compound  space group  case  theory  remark  highest zone-center phonon [cm-1]  measured
NbS2  P63/mmc, No. 194  -  r2SCAN+D3(BJ)  without LO-TO splitting  415  NbS2 (3-layer polytype, R3m): highest zone-centre phonon 450 cm⁻¹ (Raman spectroscopy)
Ga2BaAs2  R-3m, No. 166  -  r2SCAN  without LO-TO splitting  274  -
ZnCd3STe3  R3m, No. 160  +3% biaxial strain in the (11-20) plane, other dimensions held  HSE06  without LO-TO splitting  248  -
Ir4N  Pm-3m, No. 221  -  vdW-DF-cx  without LO-TO splitting  245  -
CCl2F2  Fdd2, No. 43  at 3 GPa  HSE06+D3(BJ)  without LO-TO splitting  1177  -
AuCo3Ca2  R-3m, No. 166  -  MACE-MPA-0 (machine-learned potential)  without LO-TO splitting  195  -
ZnCs4Sb2  R-3m, No. 166  -  HSE06  without LO-TO splitting  274  -
InK2H5  P4/mmm, No. 123  -  PBEsol  without LO-TO splitting  1420  -
Mo2Rh3Ni  P-6m2  -  r2SCAN  doubtful; without LO-TO splitting  258  -
In5NP3As  Imm2, No. 44  -3% uniaxial strain along [100]  GFN1-xTB (tight binding)  without LO-TO splitting  395  -
ordered MgS0.2Te0.8  Imm2, No. 44  -  PBEsol  without LO-TO splitting  328  -
Al2Ga3P2Sb3  R3m, No. 160  -  PBEsol  without LO-TO splitting  372  -
F  R-3m, No. 166  at 1 GPa  LDA  without LO-TO splitting  987  -
Rh2In3  P-3m1  -  MACE-MPA-0 (machine-learned potential)  without LO-TO splitting  175  -
RbH2I  Pmmn, No. 59  on the lattice of CsH2I  r2SCAN  without LO-TO splitting  4343  -
PdV3Ti2  R-3m, No. 166  -  MACE-MPA-0 (machine-learned potential)  without LO-TO splitting  247  -